Calculated properties

When Li15Nb16O48 [R3, no. 146] is calculated with r²SCAN, the cell volume per atom is 10.7 Å3/atom.

When a chemically disordered alloy of Ni0.75Co2.25B [Pnma, no. 62] is calculated with r²SCAN, the cell volume per atom is 9.3 Å3/atom.

We ran r²SCAN on a random alloy of GaP0.25As0.75 [P63mc] and found that its cell volume per atom is 22.1 Å3/atom.

When a chemically disordered alloy of Ru0.5Rh0.5Al [Pm-3m, no. 221] is calculated with r²SCAN, the cell volume per atom is 13.2 Å3/atom.

We ran r²SCAN on a random alloy of MgGe0.875Si0.125As2 [I-42d] and found that its cell volume per atom is 24.5 Å3/atom.

We ran r²SCAN on a random alloy of Nb0.5V0.5As2 [C2/m] and found that its cell volume per atom is 17.2 Å3/atom.

We ran r²SCAN on Zr4C3O [Cmmm, no. 65] and found that its cell volume per atom is 12.8 Å3/atom.

We ran r2SCAN+rVV10 on CrV2Te6 [C2/m, no. 12] and found that its cell volume per atom is 26.0 Å3/atom.

We ran r²SCAN on a chemically disordered alloy of Ta1.5V1.5B2 [P4/mbm, no. 127] and found that its cell volume per atom is 11.3 Å3/atom.

When BiScSe3 [P2_1/m, no. 11] is calculated with r2SCAN+rVV10, the cell volume per atom is 27.4 Å3/atom.

We ran r²SCAN on Ba8ZrTi7O24 [I4mm, no. 107] and found that its cell volume per atom is 13.2 Å3/atom.

Experiment gives Sr2CuF6 (Cmce) a volume of 14.88 Å³/atom (diffraction). We ran r²SCAN on Sr2CuF6 [Cmce] and found that its cell volume per atom is 14.9 Å3/atom.

We ran r²SCAN on Sc2ZrO [P6_3/mmc, no. 194] and found that its cell volume per atom is 17.4 Å3/atom.

We ran r2SCAN+rVV10 on a chemically disordered alloy of W0.619Mo0.381S2 [P6_3/mmc, no. 194] and found that its cell volume per atom is 18.1 Å3/atom.

We ran r2SCAN+U on a chemically disordered alloy of YTi0.25Cr0.75O3 [Pnma, no. 62] and found that its cell volume per atom is 11.1 Å3/atom.

When a chemically disordered alloy of Ca0.25Sr0.75Rh2Ge2 [I4/mmm, no. 139] is calculated with r²SCAN, the cell volume per atom is 18.8 Å3/atom.

We ran r2SCAN+rVV10 on CaAl6(SO4)4(OH)12 [R-3m] and found that its cell volume per atom is 9.0 Å3/atom.

We ran r²SCAN on ordered Sc0.5Al0.5N [Pmc2_1, no. 26] and found that its cell volume per atom is 12.1 Å3/atom.

When SrV3O7 (Pmmn) is measured, the volume is 13.41 Å³/atom (200 K, diffraction). When SrV3O7 [Pnma, no. 62] is calculated with r2SCAN+U, the cell volume per atom is 13.7 Å3/atom.

When Nb3SBr4Cl3 [P3m1, no. 156] is calculated with r2SCAN+rVV10, the cell volume per atom is 24.0 Å3/atom.

We ran r²SCAN on a chemically disordered alloy of Co0.492Al0.508 [Fm-3m, no. 225] (remark: The cell didn't keep the structure that is given, since it was strained by 26%, so its values are those of a distorted form) and found that its cell volume per atom is 12.4 Å3/atom.

We ran r2SCAN+rVV10 on BaRuGe [P4/nmm] and found that its cell volume per atom is 25.2 Å3/atom.

We ran r²SCAN on CuMg4O5 [C2/m, no. 12] and found that its cell volume per atom is 9.4 Å3/atom.

When Pr3AsS5Cl2 [Cc, no. 9] is calculated with r²SCAN, the cell volume per atom is 24.7 Å3/atom.